Computed values

monoclinic nickel diphosphide by DFT-PBEsol (remark: doubtful) -> polycrystalline shear modulus in the Voigt-Reuss-Hill approximation 72.48 GPa, Young's modulus E in the Hill approximation 184.3 GPa, Poisson's ratio (Voigt–Reuss–Hill average) 0.272, polycrystalline P-wave velocity 7.009 km/s, S-wave velocity of the polycrystalline material 3.925 km/s, elastic Debye temperature θD 537.2 K
Cd3P2 (Pn-3m) by DFT-PBEsol -> volumetric mass density 5.705 g/cm³, average nearest-neighbor distance 2.662 angstrom, unit cell dimension a 6.148 angstrom, mean bond length between the P site and its 6 nearest neighbours 2.662 angstrom; vs experiment: a = 6.06 Å (diffraction); Cd3P2 (tetragonal Zn3P2 type, P42/nmc): density = 5.6 g/cm³ (X-ray)